DFT results

Q: What does PET-MAD-S 1.6 (machine-learned potential) give for TiRh5 [Cmmm]?
A: The arithmetic mean of the Voigt and Reuss shear moduli is 123.9 GPa, the Young's modulus (Voigt–Reuss–Hill average) is 312.2 GPa, the VRH Poisson's ratio is 0.260, the polycrystalline P-wave velocity is 5.854 km/s, the shear sound speed (polycrystalline) is 3.333 km/s and the Debye temperature (elastic) is 458.1 K.

Q: What does DFT (PBEsol) give for Ba<sub>2</sub>BO<sub>3</sub>Br [P321]?
A: The ε<sub>∞</sub> (isotropic average) is 3.029, the n<sub>avg</sub> (long-wavelength limit, mean over directions) is 1.740 and the birefringence n<sub>∥</sub> − n<sub>⊥</sub> relative to the optic axis is -0.026.

Q: What does PBEsol on HSE06 bands + spin-orbit coupling give for Ca<sub>3</sub>SeTe<sub>2</sub> [P-3m1]?
A: The 300 K electron mobility averaged over x, y and z is 77.95 cm²/Vs, the electron mobility perpendicular to the c axis at room temperature is 78.41 cm²/Vs, the μ<sub>e</sub>,∥c (300 K) is 77.04 cm²/Vs, the orientation-averaged mobility of holes at room temperature is 65.86 cm²/Vs, the basal-plane hole mobility at room temperature is 80.60 cm²/Vs and the μ<sub>h</sub> along c at room temperature is 36.36 cm²/Vs.

Task: estimate the DFT (PBEsol) result for ZrNbCB [P4/mmm].
Answer: orientation-averaged ρλ product 22.87 10⁻¹⁶ Ω m², resistivity–mean free path product in the basal plane 24.61 10⁻¹⁶ Ω m², ρ<sub>0λ</sub> along c 20.04 10⁻¹⁶ Ω m², VRH Poisson's ratio 0.231, polycrystalline P-wave velocity 7.990 km/s and shear sound speed (polycrystalline) 4.727 km/s

Q: What does r2SCAN+SOC give for the Mo-Ru-Al compound MoRu<sub>3</sub>Al<sub>2</sub> [Cmmm]?
A: The calculated band gap is 0.00 eV.

Q: What does rev-vdW-DF2 give for lanthanum silver indium oxide (LaAg<sub>2</sub>InO<sub>4</sub>) [P-3m1]?
A: The enthalpy of formation is -1.68 eV atom⁻¹.

Q: What does MACE-MPA-0 (machine-learned potential) give for titanium ruthenium carbide (Ti<sub>2</sub>Ru<sub>2</sub>C<sub>3</sub>) [C2/m]?
A: The lowest zone-centre optic mode frequency (negative when imaginary) is 137.6 cm-1.

Task: estimate the DFT (LDA) result for ordered Si<sub>0.5</sub>Ge<sub>0.5</sub> [P6<sub>3</sub>mc] (+0.5% biaxial strain in the (10-10) plane).
Answer: average volume per atom 20.7 Å^3/atom

Task: estimate the DFT (r2SCAN) result for AcScSO6 [P312].
Answer: lowest zone-centre optic mode frequency (negative when imaginary) 70.26 cm-1, ε<sub>∞</sub> (isotropic average) 3.708, n<sub>avg</sub> (long-wavelength limit, mean over directions) 1.926 and birefringence n<sub>∥</sub> − n<sub>⊥</sub> relative to the optic axis -0.084

Task: estimate the MACE-MPA-0 (machine-learned potential) result for rubidium zinc phosphide (Rb<sub>4</sub>ZnP<sub>2</sub>) [R-3m].
Answer: enthalpy of formation -0.37 eV atom⁻¹

Task: estimate the PET-OMAD-S (machine-learned potential) result for ordered Sc<sub>0.625</sub>Al<sub>0.375</sub>N [Pmmm] (remark: without LO-TO splitting).
Answer: highest Γ-point phonon frequency 743 cm-1

Q: What does hybrid DFT (HSE06) give for ordered Mg<sub>0.25</sub>Zn<sub>0.75</sub>Se [P-43m]?
A: The calculated minimum direct band gap is 2.601 eV.

Q: What does N12-SX give for C54 RuAl<sub>2</sub> (-2% biaxial strain in the (001) plane)?
A: The average volume per atom is 13.2 Å^3/atom.

Task: estimate the DFT (r2SCAN) result for AlGaNP [P1] (remark: without LO-TO splitting).
Answer: highest Γ-point phonon frequency 674 cm-1

Task: estimate the DFT (PBEsol) result for scandium gallium nitride (Sc<sub>5</sub>GaN<sub>6</sub>) [Pmmm] (remark: without LO-TO splitting).
Answer: highest Γ-point phonon frequency 661 cm-1

Q: What does r2SCAN+rVV10 give for hafnium aluminum carbide (Hf<sub>2</sub>AlC) [R-3m]?
A: The enthalpy of formation is -0.76 eV atom⁻¹.

Q: What does DFT (LDA) give for MgCN<sub>2</sub> [I-4m2]?
A: The enthalpy of formation is -0.68 eV atom⁻¹.
Experimentally, MgCN2 (R-3m) has a formation enthalpy of -61 kcal/mol, or -0.661 eV/atom (298 K).

Task: estimate the PBE0 result for cerium tin oxide (CeSnO<sub>4</sub>) [P4/mmm].
Answer: average volume per atom 12.0 Å^3/atom

Q: What does AM05 give for BaZnPH [P3m1]?
A: The average volume per atom is 19.0 Å^3/atom.

Q: What does DFT (r2SCAN) give for β-TiCu<sub>3</sub> (-1.5% uniaxial strain along [100])?
A: The maximum first-shell bond length around titanium is 2.711 angstrom and the strain averaged over the two transverse directions is 0.382 %.

Q: What does r2SCAN+rVV10 give for GeSbTe<sub>3</sub> [P2<sub>1</sub>/m] (at 1 GPa)?
A: The average volume per atom is 29.5 Å^3/atom.

Task: estimate the DFT (r2SCAN) result for Ga<sub>2</sub>Al<sub>2</sub>As<sub>3</sub>Sb [Amm2].
Answer: effective mass of electrons 0.09 m0

Q: What does rVV10 give for Se [C2/m] (at 4 GPa)?
A: The average volume per atom is 23.4 Å^3/atom.
When Se (P21/c) at ambient pressure is measured, the volume is 30.28 Å³/atom (diffraction).

Q: What does MS2 give for lithium yttrium telluride (LiYTe<sub>2</sub>) [P3m1]?
A: The enthalpy of formation is -1.37 eV atom⁻¹.

Q: What does hybrid DFT (HSE06) give for strontium aluminum oxide (SrAl<sub>4</sub>O<sub>7</sub>) [C2/c]?
A: The calculated minimum direct band gap is 5.547 eV.
In the lab, SrAl4O7 (C2/c) shows an optical gap of 5.11 eV (powder, doped with 15% Dy3+, combustion synthesis, UV absorption).

Q: What does PET-OMat-S (machine-learned potential) give for sodium rhodium telluride (NaRhTe<sub>2</sub>) [R-3m]?
A: The B<sub>0</sub> is 31 GPa.

Q: What does LDA (VWN) give for Cu<sub>2</sub>MnSiSe<sub>4</sub> [I-42m]?
A: The highest spin moment of any atom is 4.243 μB.

Task: estimate the rVV10 result for GeSH<sub>2</sub> [Cm].
Answer: cell length a 6.120 angstrom, unit-cell parameter b 3.528 angstrom, mass density 2.332 g/cm^3, mean nearest-neighbour (NN) spacing 1.601 angstrom and cell angle beta (conventional cell) 107.8 °

Task: estimate the DFT (LDA) result for yttrium silver sulfide (YAgS<sub>2</sub>) [C2/m].
Answer: average volume per atom 21.5 Å^3/atom

Q: What does DFT (LDA) give for Ta<sub>2</sub>NbAsP<sub>2</sub> [Amm2] (-1% uniaxial strain along [001])?
A: The average volume per atom is 15.7 Å^3/atom.

Q: What does SevenNet-0 (machine-learned potential) give for Zn<sub>3</sub>BeN<sub>2</sub>O [P4/mmm]?
A: The arithmetic mean of the Voigt and Reuss shear moduli is 35.08 GPa, the Young's modulus (Voigt–Reuss–Hill average) is 97.51 GPa, the C<sub>11</sub> is 240.1 GPa, the C<sub>12</sub> is 87.69 GPa, the C<sub>13</sub> is 112.3 GPa and the C<sub>33</sub> is 225.2 GPa.

Task: estimate the DFT (r2SCAN) result for CsRbHOCl [P1] (+1.5% biaxial strain in the (001) plane, other dimensions held).
Answer: mean nearest-neighbour (NN) spacing 2.130 angstrom, minimum distance from Cl to its nearest neighbors 2.952 angstrom and maximum first-shell bond length around chlorine 2.952 angstrom